## InSbSe3, neutral Se-on-Sb antisite defect in a sheet, 20-atom supercell, referenced to the pure elements
PET-OMat-S (machine-learned potential) results
defect formation energy: 1.42 eV

## In2GaAl2As5 (R3m), (11-20) surface, 6.2 Å film
PBE+D3(BJ) results
electron affinity χ: 4.66 eV

## CuAu-ordered InGaP2
GGA-PBEsol results
a: 3.987 Å
c lattice constant: 5.684 Å

## Hf2ZrS3Se3 (Cm), sheet, 1 layer thick
HSE06@PBE results
electron affinity χ: 4.65 eV

## BaMgSi (P4/nmm)
r2SCAN meta-GGA results
formation energy per atom: -0.48 eV/atom

## B32 LiZn
PET-MAD-S 1.6 (machine-learned potential) results
formation energy per atom: -0.22 eV/atom

## Ru3NiPt2Al6 (Cmmm)
MACE-MPA-0 (machine-learned potential) results
polycrystalline shear modulus in the Voigt-Reuss-Hill approximation: 95.57 GPa
isotropic Young's modulus in the Voigt–Reuss–Hill (VRH) scheme: 247.9 GPa
Hill-averaged Poisson ratio: 0.297
vL (polycrystal): 5.974 km s⁻¹
polycrystalline shear wave velocity: 3.209 km s⁻¹
Debye temperature derived from elastic moduli: 446.6 K

## bcc Cs
DFT-LDA results
V/N: 95.6 A^3/atom
measured: volume = 110.45 Å³/atom (5 K, diffraction)

## ScMgAlO4 (Imma)
rigid-ion Morse (force field) results
V/N: 10.8 A^3/atom

## TiTa(100) slab (Cmmm), 6.5 Å thick
GGA-PBEsol results
calculated band gap Eg: 0.00 eV

## ScGaN2(11-20) slab (P3m1), 8.4 Å thick
DFT-LDA results
remark: doubtful: it includes the strain energy of another functional's geometry
E_surf: 1.60 J/m2

## L12 Cu3Pt, Mn on the Cu site, sublattice concentration 1/24
MACE-MPA-0 (machine-learned potential) results
ΔE_sub: -0.35 eV

## Bi2Sb2SeTe5, neutral Te-on-Bi antisite defect in a sheet, 20-atom host supercell
GGA-PBEsol results
distance between the outermost atomic planes: 7.407 Å
avg. 1NN radial relaxation around the defect (+ outward, − inward): 0.038 Å
largest displacement magnitude among host-lattice atoms: 0.454 Å

## Cd5S3SeTe (R3m)
GGA-PBEsol results
formation energy per atom: -0.53 eV/atom

## SnBiSbTe4 (R3m), neutral Te vacancy (next to 3 Sb and 3 Sn), 28-atom supercell, referenced to the pure elements
PET-OMat-S (machine-learned potential) results
remark: doubtful: it includes the strain energy of another functional's geometry
defect formation energy: 1.73 eV

## HfSiC2 (P3m1)
GGA-PBEsol results
bulk modulus B0: 177 GPa

## Pb4TeSSe2 (I4/mmm)
LAK results
formation energy per atom: -0.65 eV/atom

## Sn2GeSi (Pmm2), Sb on the Ge site, 25% Sb substitution
PBE+D3 results
density of states within about 0.4 eV of the Fermi energy: 0.180 states/eV per atom

## NbP (I41md), Se on the P site, 10% Se substitution
GGA-PBEsol results
calculated energy gap between occupied and unoccupied states: 0.000 eV

## PtCuAl3(11-20) slab (P3m1), 4.2 Å thick
GGA-PBEsol results
⟨dNN⟩: 2.502 Å
slab thickness between the outermost nuclei: 2.231 Å
minimum distance between any two atoms: 2.487 Å

## NiAgCu2 (P21/m), Li substituting for Cu (next to 9 Cu and 3 Ni), 6.25% Li
GGA-PBEsol results
density of states within about 0.4 eV of the Fermi energy: 0.585 states/eV per atom

## CuPt-ordered InGaAs2(11-20) slab (R3m), 8.4 Å thick
PBE+D3 results
electron affinity χ: 4.01 eV

## NiFe(10-10) slab (R-3m), 5.7 Å thick
GGA-PBE results
density of states within about 0.2 eV of the Fermi energy: 1.130 states/eV per atom
spin polarization around the Fermi energy: -71.71 %
highest spin moment of any atom: 2.855 μ_B

## Cu2GaAlO4(11-20) slab (P-3m1), 4.4 Å thick
GGA-PBEsol results
calculated band gap Eg: 0.81 eV
measured: bulk CuAl0.5Ga0.5O2 (alloy, R-3m): band gap = 2.84 eV (optical absorption)

## LaBiO2I2 (P4mm)
r2SCAN+rVV10 results
bulk modulus B0: 34 GPa

## Ag2AlGaTe4 (I-4), neutral Al interstitial, 32-atom cell, from the pure elements
PBE+D3(BJ) results
remark: doubtful: it includes the strain energy of another functional's geometry
defect formation energy: 0.83 eV

## Fe2Ni3Zn (P4/mmm), Pt substituting for Ni (site 2 of 4), 8.33% Pt
GGA-PBEsol results
density of states within about 0.4 eV of the Fermi energy: 0.701 states/eV per atom
spin polarization around the Fermi energy: -32.53 %
total magnetization of the cell: 26.06 μ_B
highest spin moment of any atom: 2.634 μ_B

## InAlPAs (R3m)
r2SCAN meta-GGA results
a: 4.091 Å
c lattice constant: 40.22 Å

## B2 CoGa(110) slab (Pm-3m), 8.2 Å thick
r2SCAN+rVV10 results
density of states within about 0.2 eV of the Fermi energy: 0.690 states/eV per atom

## TiO2(10-11) slab (P6222), 7.8 Å thick
GGA-PBE results
ionization potential (IP): 7.87 eV
measured: TiO2 (anatase, I41/amd): ionisation energy = 7.3 eV (valence band maximum relative to vacuum)

## Ge3Si7 (Imm2), As on the Si site (site 2 of 4), 2.86% As substitution
GFN1-xTB (tight binding) results
calculated energy gap between occupied and unoccupied states: 0.000 eV

## Ge2Sb4Se3Te5 (Cm), sheet, number of layers: 2
DFT-LDA results
remark: doubtful
ionization potential (IP): 5.87 eV